Calculated properties

Formula; Space group; Case; Theory; Remark; E_form [eV atom⁻¹]; experiment
TaPd3; Pmmn; -; HSE06; doubtful: it includes the strain energy of another functional's geometry; -0.60; TaPd3 (I4/mmm): formation enthalpy -144.4 kJ/mol (direct synthesis calorimetry at 1473 K)
SrPtCuGa₂; P4/nmm; -; PBEsol; -; -0.59; -
Ru2AgCu3; Amm2; -; HSE06; doubtful: it includes the strain energy of another functional's geometry; 0.51; -
CuNiO₂; I4₁22; -; RPA@r2SCAN; -; -0.82; -
Nb₅S₄; I4/m; -; HSE06; doubtful: it includes the strain energy of another functional's geometry; -1.04; -
Ba₂As; Fm3̄m; -; PBEsol; -; -0.91; -
YAlCO; R3̄m; -; N12; doubtful: it includes the strain energy of another functional's geometry; -1.57; -
TiBrClI; P2₁/m; -; LDA; doubtful: it includes the strain energy of another functional's geometry; -1.79; -
VCo₂Ni₃; Cm; -; SevenNet-0 (machine-learned potential); -; -0.12; -
RbKC2; Pnma; -; HSE06; -; 0.25; -
Ba₂MgH₆; P3̄m1; -; r2SCAN; -; -0.57; -
BaCa; P4/nmm; -; PBEsol; -; 0.02; -
lanthanum tantalate; Cmc2₁; -; r2SCAN; -; -3.56; -
CoIr₃Sb₄P₄; P1; -; r2SCAN; -; -0.56; -
LaPd₄In₂; I4/mmm; -; r2SCAN+SOC; -; -0.76; -
Cd₃HgAs₈; C222; -; HSE06; doubtful: it includes the strain energy of another functional's geometry; -0.12; -
Hf3Se4Te2; C2/m; sheet, 1 layer; rVV10; -; -0.99; -
Al₄Si; I4/m; -; HSE06; doubtful: it includes the strain energy of another functional's geometry; 0.11; -
Ba4Au2O; I4/mmm; -; TM; doubtful: it includes the strain energy of another functional's geometry; -1.03; -
MnFePd₂Ni₄; Pm; -; AM05; doubtful: it includes the strain energy of another functional's geometry; -0.06; -
Te6As7P; Pm; -; r2SCAN+D3(BJ); doubtful: it includes the strain energy of another functional's geometry; 0.08; -
bismuth oxyselenide; C2/c; -; LDA; -; -0.86; Bi2O2Se (I4/mmm): formation enthalpy -438 kJ/mol (give or take 0.035, at 298 K, from decomposition pressures)
Sc4Sb3AsO12; R3m; -; MS2; doubtful: it includes the strain energy of another functional's geometry; -2.53; -
SrCa₃Y₂O₆; Cm; -; MACE-MPA-0 (machine-learned potential); -; -2.97; -
Hf₃Ti₂S₁₀; C2/m; 2D sheet, 1 layer; BEEF-vdW; doubtful: it includes the strain energy of another functional's geometry; -1.46; -
LaLu₅IrTe₂; Amm2; -; PBEsol; -; -0.78; -
Pb₂Sn₄S₃Se₃; P3̄m1; -; r2SCAN; -; -0.50; -
Zn₃Al₄Ga; R3̄m; -; r2SCAN+D3(BJ); doubtful: it includes the strain energy of another functional's geometry; 0.05; -
lutetium niobate; C2/m; -; vdW-DF-cx; doubtful: it includes the strain energy of another functional's geometry; -3.24; -
CeTi₂O₆; P3̄1m; -; PBEsol; -; -3.21; CeTi2O6 (C2/m): formation enthalpy -2949 kJ/mol (298 K, oxide melt drop solution calorimetry)
ScGa2InO6; C2/c; -; r2SCAN; -; -2.49; -
potassium dichloroiodate(I); P6₃/mmc; -; SCAN+rVV10; doubtful: it includes the strain energy of another functional's geometry; -1.35; -